[SCAN] Ga1 Se1 Te1 Tl1 (No. 160), free-standing 2D crystal, number of layers: 2 (remark: doubtful): E_vac − E_CBM = 3.86 eV
[PBEsol] Pt1 Se1 (No. 131), As_Se, on 1 of 16 sublattice sites: energy of substitution = 0.72 eV
[PBEsol] B1 Ga1 N1 P1 (No. 31): ΔEf = -0.48 eV/atom
[PET-MAD-S 1.6+D3(BJ) (machine-learned potential)] Ga1 N4 Sc3 (No. 8): atomic volume = 12.7 A^3/atom
[PBE] 2H-NbSe2 (P63/mmc), neutral Se vacancy, 24-atom cell, Nb-rich (remark: doubtful: it includes the strain energy of another functional's geometry): formation enthalpy = 0.75 eV
[LDA] Zr3CN (R3c), neutral N vacancy, 30-atom cell, from the pure elements (remark: doubtful: it includes the strain energy of another functional's geometry): formation enthalpy = 4.27 eV
[HSE06@PBE] PbSb2O6-type strontium metaantimonate (No. 162), Srᵢ⁰, supercell size: 27 atoms: calculated widest band gap in the vicinity of the Fermi level = 2.328 eV, calculated energy gap between occupied and unoccupied states = 2.109 eV [measured: undoped SrSb2O6 (P-31m): band gap 5.0 eV (powder, optical)]
[RPBE] Cd1 Mn2 Si1 (110) surface (No. 123), 5.8 Å slab (remark: doubtful: it includes the strain energy of another functional's geometry): surface energy per unit area = 1.08 J m⁻²
[MACE-MPA-0 (machine-learned potential)] C2 Ge1 Si3 (No. 119) (remark: doubtful: it relaxed to a cell whose proportions differ from the given one's by over 8%): bulk modulus = 144 GPa
[PBEsol] C11b Hf₂Cu, Pt_Cu, -0.8% biaxial strain in the (001) plane, 1/9 doping (remark: doubtful): c lattice constant = 11.18 angstrom
[PBE] C1 Mo1 N1 Nb1 (112̄0) surface (No. 156), 7.3 Å slab: surface energy per unit area = 2.46 J m⁻²
[PBE+D3(BJ)] NiAs-type SnCu (101̄0) surface, 3.5 Å slab (remark: doubtful: it includes the strain energy of another functional's geometry): surface energy per unit area = 1.10 J m⁻²